BaSrZr2O6 (R3m) by PBEsol+U → theoretical band gap E_g 3.19 eV
Si4Ge3C (P-43m) by DFT-LDA → theoretical band gap E_g 0.00 eV
cubic Cu2O (Pn-3m) by DFT-LDA → theoretical band gap E_g 0.73 eV; vs experiment: band gap = 2.17 eV (cuprite)
cubic CuNi11Al4 (Pm-3m) by r²SCAN → theoretical band gap E_g 0.00 eV
tetragonal ordered Sn0.5Ge0.5O2 (I4_1md) by GGA-PBEsol → theoretical band gap E_g 1.03 eV
BiSbSeTe2 (C2/m), sheet, 2 layers by DFT-LDA → theoretical band gap E_g 0.45 eV
2H-SiC (10-10), 13.3 Å film with H-terminated surfaces by MS2 → theoretical band gap E_g 2.96 eV; vs experiment: bulk SiC (2H, P63mc): band gap = 3.3 eV (298 K, indirect, approximate)
wurtzite CdTe (P6_3mc) by HSE06@PBE → theoretical band gap E_g 1.29 eV; vs experiment: CdTe (wurtzite, P63mc): band gap = 1.53 eV (nanostructure, micro-photoluminescence)